Calculations on PdNiGeSi in Pm (ε<sub>biax</sub> = +2% in the (100) plane) with MACE-MPA-0 (machine-learned potential) yield a volume per atom of 14.6 Å^3/atom.

Calculations on CrTiC<sub>2</sub> in R-3m with GGA-PBE yield a volume per atom of 9.2 Å^3/atom.

Calculations on CuAu<sub>2</sub>Co in C2/m (pressure: 6 GPa) with CHGNet 0.3.0 (machine-learned potential) yield a volume per atom of 14.6 Å^3/atom.

With r²SCAN, we obtain for Sn<sub>3</sub>CuAu<sub>2</sub> in P6<sub>3</sub>/mmc (ε<sub>biax</sub> = -1.5% in the (0001) plane) a volume per atom of 21.1 Å^3/atom.

Calculations on NiPt<sub>2</sub>Si<sub>6</sub> in P-3m1 with PET-OMat-S (machine-learned potential) yield a volume per atom of 15.5 Å^3/atom.

Calculations on Ni<sub>2</sub>Pd in Immm (+0.75% strain applied along the [001] axis) with GGA-PBE yield a volume per atom of 12.5 Å^3/atom.

Calculations on Si<sub>3</sub>GeGa<sub>2</sub> in F222 with GGA-PBE yield a volume per atom of 17.3 Å^3/atom.

Calculations on Zr5Bi3P in P63/mcm with GGA-PBE yield a volume per atom of 22.5 Å^3/atom.

With GFN1-xTB (tight binding), we obtain for graphite (carbon) in P6<sub>3</sub>/mmc a volume per atom of 8.5 Å^3/atom. Measurements on it find a volume of 8.82 Å³/atom (diffraction).

Calculations on HfZrCu2Si4 in P4mm (-2% biaxial strain in the (001) plane) with GGA-PBE yield a volume per atom of 15.2 Å^3/atom.

With PET-OMAD-S (machine-learned potential), we obtain for HgCdSeTe in P3m1 a volume per atom of 31.4 Å^3/atom.

Calculations on B2 TiAu in Pm-3m with EAM (force field) yield a volume per atom of 18.1 Å^3/atom. Experiment gives TiAu (Pm-3m) a volume of 17.23 Å³/atom (diffraction).